compound; space group; system; theory; remark; top zone-centre optical mode [cm^-1]; experimental value
Al1 Cu6 Pb1; Pmm2; -; PET-OMAD-S (machine-learned potential); without LO-TO splitting; 301; -
CsCl-type RhAl; -; -; GGA-PBE; without LO-TO splitting; 274; -
rutile MgF2; P4_2/mnm; -1.6% (001) biaxial strain; GGA-PBE; without LO-TO splitting; 513; unstrained MgF2 (P42/mnm): highest zone-centre phonon = 515 cm⁻¹ (polarized Raman scattering at room temperature)
Al10 Ta1 Ti2 W3; P4mm; -; PET-MAD-S 1.6 (machine-learned potential); without LO-TO splitting; 375; -
Hg1 N2 Sn1; R3m; -; PET-MAD-S 1.6 (machine-learned potential); without LO-TO splitting; 630; -
As4 Ca4 Ga1 Li1; Cm; -; GGA-PBE; without LO-TO splitting; 457; -
O4 Sc1 Ta1; Pnc2; +1.6% strain along [001], no Poisson relaxation; GGA-PBEsol; without LO-TO splitting; 829; -
WZ GaAs; -; +3.6% strain along [0001], no Poisson relaxation; MACE-MPA-0 (machine-learned potential); without LO-TO splitting; 237; GaAs (P63mc): highest zone-centre phonon = 267 cm⁻¹ (nanostructure, Raman scattering at room temperature)
Te-I; -; -1.5% [11-20] uniaxial strain; GGA-PBE; without LO-TO splitting; 126; unstrained Te (P3221): highest zone-centre phonon = 142 cm⁻¹ (Raman)
B4 ZnO; -; -; GGA-PBEsol; without LO-TO splitting; 531; highest zone-centre phonon = 551.7 cm⁻¹ (single crystal, 10 K, inelastic neutron scattering)
cubic InN; -; -0.8% (001) biaxial strain; GFN1-xTB (tight binding); without LO-TO splitting; 428; InN (F-43m): highest zone-centre phonon = 457 cm⁻¹ (film, Raman scattering)
Al7 N8 Y1; P4/mmm; -; PET-OMat-S (machine-learned potential); without LO-TO splitting; 862; -
S2 W1; -; two-dimensional crystal, ΔL/L0 = +2% along the in-plane direction orthogonal to a shortest lattice vector, other dimensions clamped; GGA-PBE; without LO-TO splitting; 423; -
ZrWS2; Pmm2; -; PET-MAD-S 1.6 (machine-learned potential); without LO-TO splitting; 390; -
bct Si; I4/mmm; -; GGA-PBEsol; without LO-TO splitting; 533; Si (Fd-3m): highest zone-centre phonon = 520 cm⁻¹ (Raman scattering)
ordered Sn0.1Si0.4Ge0.5; Imm2; -; GFN1-xTB (tight binding); without LO-TO splitting; 348; -
S7 Sn3 Te1 Ti1; R3m; -; PET-MAD-S 1.6 (machine-learned potential); without LO-TO splitting; 330; -
Al1 As1 In2 P2; P3m1; at 0.5 GPa; GGA-PBE; without LO-TO splitting; 415; -
Ge1 Si2; P3m1; -1% [0001] uniaxial strain; PET-OMat-S (machine-learned potential); without LO-TO splitting; 479; -
WC-type TaC; -; -; GGA-PBEsol; without LO-TO splitting; 524; -
wurtzite GaN; -; -1% [0001] uniaxial strain; GGA-PBEsol; without LO-TO splitting; 686; unstrained GaN (P63mc): highest zone-centre phonon = 692 cm⁻¹ (300 K, inelastic x-ray scattering)
C1 S1 Ta2; R-3m; -; GGA-PBEsol; without LO-TO splitting; 713; -
ZrSiCSn; P3m1; -; PET-MAD-S 1.6 (machine-learned potential); without LO-TO splitting; 852; -
Al3 As2 P1; I-4m2; -; GGA-PBEsol; without LO-TO splitting; 424; -